Simulation summary

compound, symmetry, theory, cell volume per atom [Å3/atom], observed
Ag1 Cl6 Sb1, R-3, r²SCAN+rVV10, 24.8, -
Li6SrSi4, R-3c, r²SCAN, 18.4, -
L10 PdZn, P4/mmm, r²SCAN, 13.9, volume 14.06 Å³/atom (diffraction)
Ba2 F4 Nb1 O2, I4/mmm, r²SCAN+rVV10, 14.8, -
Sb1 Ta1 Ti2, Fm-3m, r²SCAN, 17.4, -
F6 N1 O2 P1, C2/m, optB86b-vdW, 11.9, -
Au2 Rb1 Zn3, P6/mmm, r²SCAN, 21.3, -
Mo1 Se4 W1, P-6m2, HSE06+D3, 18.9, -